Calculated properties

Cd2GaTaP4 [Pmm2, no. 25], in the unit cell of Cd2GaTaAs4 / GGA-PBEsol / lowest Γ-point phonon frequency excluding acoustic modes (imaginary reported as negative) 54.39 cm^-1
carborundum (SiC) [P63/mmc, no. 194] / DFT-LDA / V/N 14.1 Å³ per atom; vs observed: SiC (R3m): volume = 10.33 Å³/atom (diffraction)
Cu2GaTlS4 [I-4, no. 82] / GGA-PBE / heat of formation -0.39 eV atom⁻¹
Ga3NAs2 [P3m1] / PET-OMat-S (machine-learned potential) / V/N 19.6 Å³ per atom
SiGe [P63mc, no. 186] / GGA-PBEsol (remark: doubtful: the gap is so narrow that the bands may be inverted) / electron band mass 0.05 mₑ
octalithium stannate (Li8SnO6) [R-3, no. 148] / GGA-PBEsol / lattice parameter a 5.457 Å / cell parameter along the c axis 15.28 Å / density ρ 3.418 g/cc / mean nearest-neighbour (NN) spacing 1.923 Å; vs observed: a = 5.461, c = 15.278 Å (neutron diffraction)
VTaSi2 [Cmmm, no. 65] / DFT-LDA / Fermi velocity averaged over the Fermi surface 5.114 10⁵ m/s
Fe3Co3Si2 [R3m], -0.5% biaxial strain in the (0001) plane / DFT-LDA / net magnetic moment μ 1.20 μB per atom; vs observed: unstrained Fe1.5Co1.5Si (alloy, Fm-3m): saturation moment per atom = 1.405 μB (1.8 K, SQUID magnetometry)
La3Sc [Imm2, no. 44], uniaxial [010] strain of +2.4% / GGA-PBEsol / Fermi velocity averaged over the Fermi surface 2.148 10⁵ m/s / strain energy E_s 2.398 meV/atom / σ (uniaxial, tension positive) 1.136 GPa
cobaltous sulfide (CoS) [P4/nmm, no. 129] / LDA (VWN) / net magnetic moment μ 0.06 μB per atom
indium monoantimonide (InSb) [Immm, no. 71] / r²SCAN / V/N 27.5 Å³ per atom; vs observed: InSb (F-43m): volume = 33.85 Å³/atom (diffraction)
TiSi2C3 [P3m1], -4.5% biaxial strain in the (0001) plane, other dimensions held / GGA-PBE / calculated band gap E_g 1.00 eV